Calculated properties

PBEsol predicts that tetragonal BaMnPF (space group P4/nmm) has a lowest optical phonon at the zone centre (negative if imaginary) of 83.01 cm⁻¹. SevenNet-0 (machine-learned potential) predicts that SnO2 (space group Pnma) (remark: without LO-TO splitting) has a highest zone-center phonon of 587 cm⁻¹. Experiment gives SnO2 (rutile, P42/mnm) a highest zone-centre phonon of 782 cm⁻¹ (single crystal, B2g, Raman active). LDA predicts that MgSnO3 (space group R3c) (remark: doubtful: it includes the strain energy of another functional's geometry) has a formation energy of -2.45 eV per atom. PBEsol gives wurtzite magnesium telluride a volume of 33.4 Å³ per atom. Experiment gives it a volume of 32.42 Å³/atom (diffraction). SCAN gives monoclinic Zn2Cd2Se3Te (space group Pm) a hole mass (harmonic mean over directions) of 0.240 m_e. PBEsol predicts that NbRh2Al (space group P4/mmm) has a lowest optical phonon at the zone centre (negative if imaginary) of 134.7 cm⁻¹, a resistivity from phonons at 300 K (in the basal plane) of 13.00 μΩ cm, a resistivity from phonons at 300 K (along c) of 10.07 μΩ cm, an electron-phonon coupling constant λ of 0.563 and an electrons' mean free path at 300 K of 10.63 nm. PBEsol predicts that rhombohedral Sr3CuAg2As3 (strontium copper silver arsenide) (space group R32) ((10-10) biaxial strain, ε = -3%) has a calculated band gap of 0.00 eV. r2SCAN predicts that orthorhombic TaC (tantalum monocarbide) (space group Cmcm) (using the TaB cell parameters) (remark: without LO-TO splitting) has a highest zone-center phonon of 591 cm⁻¹. MACE-MPA-0 (machine-learned potential) predicts that tetragonal ordered Hg0.25Zn0.75O (space group P-4m2) has a lowest optical phonon at the zone centre (negative if imaginary) of 28.60 cm⁻¹. GAM gives rhombohedral NaCuAl2O4 (sodium copper aluminum oxide) (space group R-3m) ((2,2) superlattice) a median energy of the optical transitions of 8.947 eV. PBEsol gives orthorhombic Ca2PtO4 (calcium platinum oxide) (space group Pbam) a volume of 12.4 Å³ per atom. BEEF-vdW predicts that trigonal LaCuS2 (lanthanum copper sulfide) (space group P3m1) ([0001]–[1-100] shear strain: +1.5%) has an energy relative to the unstrained cell of 0.247 meV/atom and a shear stress of 0.258 GPa.